Simulation summary

According to r2SCAN, the rubidium zinc oxide Rb2Zn2O3 (space group P2_1/c) has an ε(0) of 10.8. At the Boltzmann equation in r2SCAN level, Zn2SiO5 (space group Imm2) shows a Wigner coherence term as a fraction of the total lattice thermal conductivity at 300 K (r2SCAN, Boltzmann transport) of 3.79 %, a κL,max/κL,min at 300 K (r2SCAN, BTE) of 1.29, a lowest directional κL at 300 K (r2SCAN) of 5.82 W m⁻¹ K⁻¹, a r2SCAN Boltzmann-equation mean phonon linewidth relative to frequency at 300 K of 2.26 % and a BTE-calculated mean phonon thermal conductivity κph at 300 K using the r²SCAN functional of 6.83 W m⁻¹ K⁻¹. According to HSE06, the iron arsenide FeAs4 (space group C222_1) (temperature: 300) has a lattice thermal cond. κ_latt ∥ c (T = 300 K, HSE06, Boltzmann eq.) of 13.19 W m⁻¹ K⁻¹. At the r2SCAN level, Ti3Ni4Zn (space group R-3m) shows a transport spin polarization (negative if minority spins dominate) of 0.00 %, a minimum directional plasma frequency of 2.71 eV, a maximum directional plasma frequency ωp,max of 3.09 eV, an electron mean free path–resistivity product λρ_0 of 14.9 10⁻¹⁶ Ω m², a product of bulk resistivity and mean free path along the most favourable axis of 13.8 10⁻¹⁶ Ω m² and a worst-axis ρλ product of 17.7 10⁻¹⁶ Ω m². According to r2SCAN, the Al2CaAs2O7 (01-12) surface (space group R32) has a specific surface energy of 0.96 J/m². According to r2SCAN, the palladium gold boride Pd4AuB (space group C2/c) has a volume of 14.3 A^3/atom. According to r2SCAN, intermetallic LuNi5 (space group P6/mmm) has a modulus of rigidity of 84 GPa and an elastic modulus of 217 GPa. According to r2SCAN, AlVO3 (space group R-3) (remark: the magnetic order is undecided) has a total magnetic moment per atom of 0.00 μB/atom. According to r2SCAN+rVV10, the cesium indium sulfide Cs4In2S5 (space group P-1) has a ΔEf of -1.28 eV per atom. At the HSE06 level, the calcium gallium oxide Ca3Ga4O9 (space group Cmm2) shows a volume of 13.4 A^3/atom. In experiments on Ca3Ga4O9 (Cmm2), the volume is 13.39 Å³/atom (diffraction). According to HSE06, the lithium tantalum oxide LiTaO2 (space group P6_3/mmc) has a calculated minimum vertical gap between the valence and conduction bands of 2.71 eV and a calculated band gap in the presence of spin-orbit coupling of 2.47 eV. According to r2SCAN+rVV10, the lanthanum iron boride La5Fe2B6 (space group R-3m) has a highest magnetic moment on any atom of 1.83 Bohr magnetons, a magnetisation μ0M of 0.00 T, an unsigned degree of spin polarisation at EF of 0.00 % and an energy of the lowest non-ferromagnetic order relative to the ferromagnetic state of -65 meV per magnetic atom. According to HSE06, without spin-orbit coupling, the magnesium zinc sulfide Mg3ZnS4 (space group P-43m) has a calculated photodiode band gap of 4.10 eV. At the r2SCAN level, the intermetallic CaLu2Co9 (02-21) surface (space group R-3m) shows a specific surface energy of 1.83 J/m². According to HSE06+D3, ilmenite AgSbO3 (space group R-3) has a ΔEf of -1.03 eV per atom. At the r2SCAN level, the zirconium titanium nitride Zr4TiN5 (space group R-3m) shows a difference in reflectivity between polarization directions at a wavelength of 633 nm of 1 points, an average interband ε2 from 800 to 2500 nm of 10.4, a volume-normalized absorption cross-section of a small spherical particle in water, averaged over λ = 700–1350 nm of 0.9 μm² per μm³ and a volume-normalized absorption cross-section of a small spherical particle in water, averaged over λ = 400–700 nm of 62.7 μm² per μm³.